DFT results

- orthorhombic Co1 Ni1 Si3 Zr3 [Amm2], Au dopant on a Ni site (Au$_{\mathrm{Ni}}$), 1-in-6 replacement: r2SCAN meta-GGA mean density of states in a window of roughly ±0.4 eV centred on E$_{F}$ 0.627 states/eV per atom
- Ta5MoN6 [P31m], As substituting for N (next to 5 Ta), 1 in 18: DFT (PBEsol) (remark: doubtful: two programs disagree under PBEsol) substitution energy E$_{sub}$ 6.1 eV
- trigonal Bi2 S6 Sr1 [P$\bar{3}$1m]: HSE06 hybrid DFT E$_{form}$ -0.3 eV per atom
- orthorhombic Al2 Bi1 La1 O6 [Imm2], Ti dopant on a Bi site (Ti$_{\mathrm{Bi}}$), 1-in-4 replacement: HSE06 hybrid DFT substitution energy E$_{sub}$ -3.8 eV
- rhombohedral hafnium disulfide (HfS$_{2}$) [R$\bar{3}$m], 2D form, 3 layers thick: DFT-LDA theoretical bandgap 1.0 eV; vs observed: bulk HfS2 (CdI2-type layered hexagonal, P-3m1): band gap = 2.01 eV (single crystal, 300 K, optical absorption)
- Mg3CdZn2Te6 [Cm], neutral Mg vacancy (site 1 of 3), 36-atom cell, from the pure elements: DFT (PBEsol) energy of formation 3.6 eV
- hexagonal Mo1 S4 Ta1 [P$\bar{6}$m2], P dopant on a S site (P$_{\mathrm{S}}$) (next to 3 Mo), 1-in-16 replacement: DFT-LDA mean density of states in a window of roughly ±0.4 eV centred on E$_{F}$ 0.472 states/eV per atom
- Cu2SnCl6 [R3], O substituting for Cl (site 2 of 2), 1 in 24: rVV10 total spin magnetic moment of the cell 0.997 μ_B, largest on-site spin moment 0.373 μ_B
- Ag5 Sn1, (010)-oriented film, ~9 Å slab cut parallel to the {110} planes of the cubic parent structure: HISS theoretical bandgap 0.0 eV
- orthorhombic Ga5 U3 [Cmmm], Ge dopant on a Ga site (Ge$_{\mathrm{Ga}}$) (site 2 of 3), 5% Ge-doped: rVV10 mean density of states in a window of roughly ±0.4 eV centred on E$_{F}$ 1.856 states/eV per atom
- cubic copper chromite: HSEsol (remark: doubtful) largest on-site spin moment 2.861 μ_B; vs observed: CuCr2O4 (Fddd): ordered moment = 2.61 μB (for Cr, 2 K, neutron powder diffraction)
- trigonal Al2 Ce1 Ge2 [P$\bar{3}$m1]: r2SCAN meta-GGA net magnetization 0.3 μB per atom
- Sc3SiSe2 [C2/c], (010) surface, 11.4 Å film: DFT (PBEsol) specific surface energy 1.6 J/m²
- monoclinic Br1 Co1 Se1 [C2/m]: r2SCAN+rVV10 Hill-averaged shear modulus G$_{H}$ 20.99 GPa, E$_{Hill}$ 53.05 GPa, Poisson's ratio (Voigt–Reuss–Hill average) 0.263
- trigonal sulfur (S) [P3$_{2}$], Co at a substitutional site (Co$_{\mathrm{S}}$) (site 2 of 2), 1-in-27 replacement: r2SCAN+D3(BJ) total spin magnetic moment of the cell 3 μ_B, largest on-site spin moment 2.204 μ_B
- molybdenum disilicide (MoSi$_{2}$), (101)-oriented film, around 12 angstroms thick, outermost silicon swapped out for arsenic: DFT (PBEsol) mean density of states in a window of roughly ±0.2 eV centred on E$_{F}$ 0.222 states/eV per atom